Formula	Symmetry	Case	Functional	Remark	Result	expt.
NiNbSi2	No. 129	(100) face, 3.5-Å-thick slab	TM	-	magnetization M 0.00 Bohr magnetons per atom	-
Pt2Zr3Se10	No. 12	-	TASK	-	calculated VBM–CBM gap 0.99 eV	-
Ir2RuY4	No. 166	(10-11) face, 8.1-Å-thick slab	HSE06	doubtful: it includes the strain energy of another functional's geometry	γ_surf 1.39 J/m2	-
TiHf4C2N3	No. 71	(001) face, 7.9-Å-thick slab	r²SCAN+SOC	-	calculated VBM–CBM gap 0.00 eV	-
HgRbSbSe3	No. 14	Al_Hg, 1 of 4 replaced	r2SCAN	-	mean dopant–neighbour distance over the 4 closest atoms 2.415 angstrom; atomic volume change ΔΩ/Ω_0 -0.266 %	-
Pd7SiAl8	I4/mmm	close pair	r2SCAN	-	shortest Si···Si pair distance d_min 3.226 angstrom	-
NbMo2VS8	No. 8	-	r²SCAN+D3(BJ)	-	a-axis lattice constant 24.79 angstrom; b 3.215 angstrom; length of lattice vector c 5.583 angstrom	-
YBr3 (yttrium(III) bromide)	-	Va_Y× in a sheet, 32-atom supercell	HSEsol	-	CBM depth below vacuum 5.85 eV	-
W2SnS4Se2	-	sheet	PBEsol	-	calculated largest energy gap near the Fermi level 0.319 eV; calculated highest occupied to lowest unoccupied eigenvalue gap 0.319 eV	-
Ga5InP2As4	No. 25	Sn_Ga (site 1 of 5), 1 of 10 replaced	r2SCAN	doubtful	substitution energy 1.74 eV	-
GeSi3C3Sn	No. 38	(010) face, 17.2-Å-thick slab	LDA	-	work function 5.06 eV	-
Pd2TeSe2S	No. 4	-	PBEsol	-	a-axis lattice constant 5.983 angstrom; b 5.853 angstrom; length of lattice vector c 7.191 angstrom; ρ 6.998 g/cm³; average nearest-neighbor distance 2.394 angstrom; β (conventional cell) 91.35 deg	-
FePd2Cu	-	(100) film, about 8 Å thick ({110} on the underlying tetragonal axes)	r2SCAN	-	work function 4.56 eV	-
Ga3AlN2As2	Cm	(010) surface, 8.9 Å film	r2SCAN	-	average nearest-neighbor distance 2.034 angstrom; slab thickness between the outermost nuclei 8.315 angstrom; minimum distance between any two atoms 1.822 angstrom	-
Hf2NiZnN	P4/nmm	-	HSE06	-	density of electronic states g(E) within roughly 0.2 eV on either side of the Fermi level 0.330 states/eV per atom	-
ZnZr3N	No. 63	(110) face, 9.5-Å-thick slab	r2SCAN	-	average nearest-neighbor distance 2.312 angstrom; slab thickness between the outermost nuclei 8.414 angstrom; minimum distance between any two atoms 2.064 angstrom	-
Sn3S4Se2	No. 146	-	GW (G₀W₀@r²SCAN)	-	calculated direct band gap 2.322 eV	-
La2MgN2	No. 139	Mn_Mg, 1 of 5 replaced	r2SCAN	-	substitution energy -0.26 eV	-
Co2Fe8Si	No. 12	-	r2SCAN	doubtful: it includes the strain energy of another functional's geometry	ΔH_f -0.11 eV per atom	-
Fe2Sr2Ca3BaO12	No. 81	-	PET-OMat-S (machine-learned potential)	doubtful: the cell and its end members may not have kept one structure	formation energy referenced to the I4/m phases of Ba2SrFeO6 and Ca2SrFeO6 23.01 meV/atom	-
Zn3Ni2Pd	No. 123	(110) face, 5.9-Å-thick slab	PBEsol	doubtful	density of electronic states g(E) within roughly 0.2 eV on either side of the Fermi level 0.419 states/eV per atom	-
SrMg5Pd2	Immm	(010) surface, 8.2 Å film	PBEsol	-	γ_surf 0.79 J/m2	-
Bi2Ni3Se2	No. 12	Va_Bi× (site 1 of 2), 28-atom supercell	LDA	-	density of electronic states g(E) within roughly 0.4 eV on either side of the Fermi level 0.458 states/eV per atom	-
Co4Si5	No. 11	Au_Co (site 1 of 4), 1 of 16 replaced	LDA	-	density of electronic states g(E) within roughly 0.4 eV on either side of the Fermi level 0.300 states/eV per atom	-
VTe5	-	P_Te (6-fold site) in a sheet, 1 of 30 replaced	HSEsol	-	total spin moment per cell 6 μB; maximum site-projected spin moment 1.812 μB	-
FeIn2Se4 (iron diindium tetraselenide)	No. 121	Ag_Fe, 1 of 5 replaced	PBEsol+DMFT	-	maximum long-time d-shell magnetic moment in the paramagnetic phase 3.383 μB; max. instantaneous d moment 3.454 μB	-
Ag4Si	No. 114	(110) face, 7.7-Å-thick slab	r2SCAN	doubtful	density of electronic states g(E) within roughly 0.2 eV on either side of the Fermi level 0.226 states/eV per atom	-
CaYAgIn	F-43m	neutral Ag-on-Ca antisite, 32-atom cell, from the pure elements	r²SCAN+D3(BJ)-ATM	-	formation energy E_f 1.25 eV	-
GaAlZn2Mg12	No. 123	-	HSE06	-	calculated VBM–CBM gap 0.00 eV	-
Ga2SeS	No. 160	sheet, layer count 2	rev-vdW-DF2	doubtful	ionization energy 5.65 eV	-
Sc6Ge2PTe3	No. 12	(010) face, 17.7-Å-thick slab	LDA	-	work function 4.20 eV	-
TbTl3	Pm-3m	-	LDA+U	not the ground state	V/N 24.6 Å3/atom	volume 25.66 Å³/atom (diffraction)